Ni2BeSi2 (#164); r2SCAN meta-GGA; volume: 11.2 Å³/atom
Li2LaAsI2 (#139); r²SCAN+rVV10; volume: 28.8 Å³/atom
BaPdTlBi (#63); r²SCAN+rVV10; volume: 30.1 Å³/atom
B4N4Te3 (#3); r2SCAN meta-GGA; volume: 18.7 Å³/atom
PdAsS (P213); r2SCAN meta-GGA; volume: 17.9 Å³/atom [measured: volume = 17.56 Å³/atom (diffraction)]
Ni2HfTe2 (P-3m1); r²SCAN+rVV10; volume: 21.5 Å³/atom
L21 Cu2MnIn; r2SCAN meta-GGA; volume: 14.7 Å³/atom [measured: volume = 14.80 Å³/atom (diffraction)]
RbHgAs (#63); r2SCAN meta-GGA; volume: 35.7 Å³/atom
orthorhombic LaTaO4; r2SCAN meta-GGA; volume: 13.7 Å³/atom [measured: volume = 13.72 Å³/atom (diffraction)]
Ca2PbMoO6 (#146); r2SCAN meta-GGA; volume: 14.0 Å³/atom
CaMgSn2O6 (#148); r2SCAN meta-GGA; volume: 12.3 Å³/atom
θ-TaN (P-6m2); r2SCAN meta-GGA; volume: 10.8 Å³/atom [measured: volume = 10.78 Å³/atom (diffraction)]
Ho2TcAl (#225); r2SCAN meta-GGA; volume: 21.2 Å³/atom
Cs2LaLuS4 (#164); r²SCAN+rVV10; volume: 29.7 Å³/atom
LiAlSbN3 (#4); r²SCAN+rVV10; volume: 12.2 Å³/atom
(H3O)PbI3 (#40); r2SCAN meta-GGA; volume: 28.2 Å³/atom
ThIn3 (Pm-3m); r2SCAN meta-GGA; volume: 26.4 Å³/atom [measured: volume = 30.51 Å³/atom (diffraction)]
BaAuSi3 (#107); r2SCAN meta-GGA; volume: 20.6 Å³/atom
CsTiCuBi2 (I-4m2); DFT (PBE); volume: 32.5 Å³/atom
LiMgCl3 (#161); r2SCAN meta-GGA; volume: 19.9 Å³/atom
CaZnSi (#216); HSE06 hybrid DFT; volume: 22.6 Å³/atom
CaGeN (P4/nmm); r²SCAN+rVV10; volume: 15.7 Å³/atom
Ra3GeO (#62); r²SCAN+rVV10; volume: 33.6 Å³/atom
Au2BeSn (#123); r2SCAN meta-GGA; volume: 17.6 Å³/atom